double perovskite AuAgCs2Cl6 [I4/mmm, tetragonal] | optB88-vdW | computed lowest direct band-gap energy E_dir: 0.592 eV
ordered Zn0.375Hg0.625S [Pm, monoclinic], in the Zn3Cd5S8 lattice | r2SCAN meta-GGA | computed lowest direct band-gap energy E_dir: 0.582 eV
CaKClBr2 [Cmcm, orthorhombic] | PBE0 | computed lowest direct band-gap energy E_dir: 6.735 eV
sodium niobate [P4mm, tetragonal] | HSE06 hybrid DFT | computed lowest direct band-gap energy E_dir: 4.078 eV [lab value: NaNbO3 (Pbcm): smallest direct gap 4.45 eV (295 K, spectroscopic ellipsometry)]
silver thiophosphate [Pmn21, orthorhombic] | B3LYP | computed lowest direct band-gap energy E_dir: 2.585 eV [lab value: optical gap 2.43 eV (at room temperature, by diffuse reflectance)]
SiAsH6F [R3m, rhombohedral] | HSE06+D3 | computed lowest direct band-gap energy E_dir: 6.129 eV
GaMg2BaO4F [I4/mcm, tetragonal] | PBEsol+D3(BJ) | computed lowest direct band-gap energy E_dir: 3.468 eV
ordered W0.5Mo0.5Se0.25Te1.75 [P3m1, trigonal], +2% [1-100] uniaxial strain, lateral dimensions fixed | evGW0@PBEsol | computed lowest direct band-gap energy E_dir: 0.889 eV